Simulation summary

HSE06+D3 predicts that ordered In0.375Ga0.625Se0.625S0.375 (P3m1) (under 2 GPa pressure) has a volume change of -6.476 %. vdW-DF-cx gives Pb3SnSe4 (I4/mmm) (remark: doubtful: it includes the strain energy of another functional's geometry) an E_f of -0.59 eV per atom. rVV10 gives MoTe2 (C2/m) an E_f of -0.17 eV per atom. In experiments on MoTe2 (P21/m), the formation enthalpy is -84 kJ/mol (powder, 298.15 K, quoted from O'Hare and Hope). hybrid DFT (HSE06) predicts that Mg2ZnBN3 (P63/mmc) (-1.5% equibiaxial strain in (0001)) has a computed band gap Eg of 2.17 eV. DFT (r2SCAN) gives Ru8GaGe2 (Immm) a density of 11.06 g/cm3, an average nearest-neighbor distance of 2.463 Å, a length of lattice vector a of 4.096 Å, a b-axis length of 6.808 Å, a cell parameter along the c axis of 11.03 Å and a Ru-site bond distance averaged over the first neighbor shell of 2.729 Å. DFT-PBEsol gives Ba2La2O5 (P21/c) (+0.75% equibiaxial strain in (001)) a computed minimum direct band gap of 3.803 eV. GFN1-xTB (tight binding) gives WSe3 (P4/mbm) (remark: doubtful: it relaxed to a cell whose proportions differ from the given one's by over 8%) a computed minimum direct band gap of 0.864 eV. PET-OMAD-S (machine-learned potential) predicts that Ag7Al (I4/mmm) has a bulk modulus K of 112 GPa. DFT (r2SCAN) gives Sr2Hg3ZnGa4 (P-4m2) a bulk modulus K of 54 GPa. DFT (r2SCAN) predicts that TiAgCu2 (Pmm2) (on the lattice of CoAgCu2) has an average nearest-neighbor distance of 2.528 Å and an average Ti-site bond length (12 nearest neighbors) of 2.678 Å. vdW-DF-cx predicts that Ag5Cu3 (I4mm) has an electronic DOS in a window of about ±0.2 eV centered on the Fermi energy of 0.259 states/eV per atom. DFT (r2SCAN) gives InGa3Al2N6 (C222) (-1% biaxial strain in the (001) plane) a largest N–ligand distance in the first coordination shell of 2.110 Å and a lattice strain perpendicular to the (001) planes of 1.094 %. DFT (r2SCAN) predicts that KScRu2O6 (P4/mmm) has a length of lattice vector a of 3.935 Å, a cell parameter along the c axis of 7.432 Å, a density of 5.513 g/cm3, an average nearest-neighbor distance of 2.069 Å, a minimum first-shell distance around K of 2.783 Å and a largest K–ligand distance in the first coordination shell of 2.964 Å. vdW-DF3-opt2 predicts that KHgH3 (Pm-3m) has a computed band gap Eg of 0.00 eV. DFT-PBEsol gives Co3Si (Pm-3m) an electronic DOS in a window of about ±0.2 eV centered on the Fermi energy of 1.376 states/eV per atom, a mean Fermi velocity ⟨vF⟩ of 1.929 10⁵ m/s, a spin polarization near the Fermi level of -33.88 %, a Voigt–Reuss–Hill shear modulus of 135.2 GPa, a modulus of elasticity (Hill average) of 346.4 GPa and a c11 of 379.0 GPa. rMS-RPBEl predicts that Pb2CdSSe2 (I4mm) (-0.8% equibiaxial strain in (001)) has an electronic DOS in a window of about ±0.2 eV centered on the Fermi energy of 0.043 states/eV per atom. DFT (r2SCAN) gives BaSrPb (P4/nmm) a c13 of 16.77 GPa, a c33 of 43.92 GPa, a c44 of 10.08 GPa, an isotropic Poisson ratio (VRH) of 0.262, a polycrystalline longitudinal elastic wave velocity vl of 2.693 km/s and a vt (polycrystal) of 1.530 km/s. DFT (r2SCAN) predicts that CrPt6Au (P4/mmm) (spins ferromagnetic) has an E_f of -0.15 eV per atom. DFT (r2SCAN) predicts that hexagonal ZrO (+1.5% biaxial strain in (0001), no Poisson relaxation) has an electronic DOS in a window of about ±0.2 eV centered on the Fermi energy of 0.038 states/eV per atom and a half-trace of the in-plane stress tensor (compression negative) of 6.703 GPa. PET-MAD-S 1.6 (machine-learned potential) gives Pt3AuSn8 (R-3) an E_f of -0.29 eV per atom. vdW-DF-cx gives Fe5Al2Si (Fmmm) a net magnetization of 0.00 Bohr magnetons per atom. BLYP gives SrPdPO6 (P312) a volume per atom of 13.2 A^3/atom. hybrid DFT (HSE06) gives NaMg2AlSeS3 (Cm) (+1% equibiaxial strain in (010)) (remark: doubtful) a harmonic mean of the directional hole effective masses of 1.751 m0. hybrid DFT (HSE06) predicts that Th3P4-type La3Te4 has an electronic DOS in a window of about ±0.4 eV centered on the Fermi energy of 0.623 states/eV per atom. EV93 gives Ba2CaMoO6 (C2/m) (remark: doubtful) an electron effective mass m* of 0.98 m0. r2SCAN+D3(BJ) predicts that Ta2ZnBr6 (C2/m) (in the unit cell of Ta2CdBr6) has an average nearest-neighbor distance of 2.611 Å and an average Zn-site bond length (6 nearest neighbors) of 2.637 Å. hybrid DFT (HSE06) gives SrNi2P2 (I4/mmm) an electronic DOS in a window of about ±0.2 eV centered on the Fermi energy of 0.427 states/eV per atom, a Voigt–Reuss–Hill shear modulus of 41.53 GPa, a modulus of elasticity (Hill average) of 103.2 GPa, a c11 of 183.8 GPa, a c12 of 7.84 GPa and a c13 of 45.94 GPa. DFT (r2SCAN) gives CoIn8 (P-62m) (+1.5% equibiaxial strain in (0001)) a volume per atom of 23.7 A^3/atom. AM05 predicts that LaLuO3 (P3m1) (+0.75% uniaxial strain along [11-20]) has a computed minimum direct band gap of 4.365 eV. As measured, unstrained LaLuO3 (perovskite, Pnma) has an optical gap of 5.6 eV. DFT (LDA) gives Sr2Pt3AuGa4 (P-4m2) (in the unit cell of Sr2Pt3AuSn4) (remark: doubtful) an electronic DOS in a window of about ±0.2 eV centered on the Fermi energy of 0.476 states/eV per atom. rev-vdW-DF2 predicts that W2ReSSe5 (Cm) (-1.5% equibiaxial strain in (001)) has an electronic DOS in a window of about ±0.2 eV centered on the Fermi energy of 0.366 states/eV per atom, an E(ε) − E(0) of 5.273 meV/atom and a half-trace of the in-plane stress tensor (compression negative) of -2.852 GPa. DFT (r2SCAN) gives Pd2CuSn (P4/mmm) a volume per atom of 15.4 A^3/atom.